First-principles data

Ru5Rh3 (space group Amm2); HSEsol; theoretical energy band gap 0.00 eV
lead hafnate (space group R3c); LDA; theoretical energy band gap 2.94 eV; vs measured: PbHfO3 (perovskite, Pbam): band gap 3.4 eV (optical measurement)
Na2YCuI5Br (space group P1); PBEsol; theoretical energy band gap 2.44 eV
β-diniobium carbide; HISS; theoretical energy band gap 0.00 eV; vs measured: NbC0.5 (alloy, orthorhombic): band gap 0 eV (a metal, no gap)
magnesium zinc oxide (Mg4ZnO5) (space group I4/mmm), +2.4% (001) biaxial strain; HSE06; theoretical energy band gap 4.59 eV
YHBrI (space group P6_3mc), under uniaxial strain of +1% in the [0001] direction; HSE06+D3; theoretical energy band gap 4.09 eV
Na2ZnSiTe4 (space group I-4); PBEsol; theoretical energy band gap 1.53 eV
WReSe3Te (space group P3m1); LDA; theoretical energy band gap 0.00 eV
In2AlP2As (space group I-4m2), +1.6% (001) biaxial strain; HSE06; theoretical energy band gap 1.68 eV
hafnium nickel copper silicide (HfNiCuSi2) (space group I-4m2); PBEsol; theoretical energy band gap 0.00 eV
NiAs-type magnesium selenide, +1% (0001) biaxial strain; LAK; theoretical energy band gap 3.26 eV; vs measured: unstrained MgSe (zinc blende, F-43m): band gap 4.05 eV (300 K)
BeCdZn2Te4 (space group P-4m2); mBJ; theoretical energy band gap 2.37 eV